First-principles data

crystal, space group, case, measured, theory, result
SrAu2Al, Pnma, -, -, r2SCAN, volume 22.3 Å³ per atom
LiSi3B2, Cm, spin-orbit: if heavy, -, isotropic Eliashberg theory in r2SCAN, "isotropic Eliashberg Tc (r2SCAN, SOC-corrected where applicable) 9.6 K"
LiVO3, "Cc, no. 9", -, "LiVO3 (C2/c): band gap = 3.1 eV (powder, 295 K, diffuse reflectance)", HSE06, computed lowest direct bandgap 4.68 eV
MgFeCo2, "Fm-3m, no. 225", -, -, r2SCAN, K0 139 GPa
ScTiCoZn, "F-43m, no. 216", -, -, r2SCAN, ΔHf -0.27 eV atom⁻¹
Na2CdSiO4, Pc, -, -, r2SCAN, magnetic moment per atom 0.00 Bohr magnetons per atom
Zn3GeP2Se2, "P-4m2, no. 115", temperature: 300, -, r2SCAN+rVV10, "κL along the highest-κ direction at 300 K (r2SCAN, BTE) 19.16 W/m-K; direction-averaged phonon thermal conductivity of the isotopically pure crystal at 300 K from the Boltzmann transport equation with r2SCAN 18.14 W/m-K; four-phonon scattering rate of heat-carrying phonons normalized to their total rate at 300 K (Boltzmann equation, r2SCAN functional) 12.0 %; r2SCAN BTE mean free path Λ50 at 50% thermal conductivity accumulation at 300 K 216.3 nm; r2SCAN-BTE κl ∥ a at 300 K 19.16 W/m-K; κL along b at 300 K (r2SCAN, phonon BTE) 19.16 W/m-K"
Na2NiTiO4, C2/c, -, -, "HSE06, on the structure from r2SCAN+U", optical permittivity ε_opt 3.84
FeNiGe2P6, C2, -, -, r2SCAN, magnetic moment per atom 0.00 Bohr magnetons per atom
RbBaSb, "Pnma, no. 62", -, -, HSE06, computed Eg 1.28 eV
SrPb3O, "P4/nmm, no. 129", -, -, r2SCAN, crystal density 9.20 g/cc; energy relative to the most stable decomposition products 94 meV per atom; energy of cohesion 3.71 eV atom⁻¹; electronic density of states at the Fermi level N(EF) 0.33 per eV per atom
YTiO3, "P-1, no. 2", -, -, r2SCAN+U, ΔHf -3.49 eV atom⁻¹
Hf2V2O9, "Cmce, no. 64", temperature: 300, -, Boltzmann equation in r2SCAN+U, r2SCAN+U average phonon linewidth-to-frequency ratio at 300 K 2.9 %; wave-like tunneling fraction of the lattice thermal conductivity at 300 K from the Boltzmann transport equation with r2SCAN+U 22.46 %
ZnIn3S4, "R-3m, no. 166", -, -, r2SCAN, K0 30 GPa
Sc4SbI5, "C2/m, no. 12", -, -, PBEsol, volume 29.7 Å³ per atom
Fe3Co9Si4, "Pm-3m, no. 221", -, -, PBEsol, "smallest principal value of the phonon-limited resistivity tensor at 300 K 9.41 μΩ-cm; average phonon-limited current spin polarization 97 %; magnitude of the mean spin polarization P of the phonon-limited conductivity 97 %; phonon-limited current spin polarization P, maximized over direction 97 %"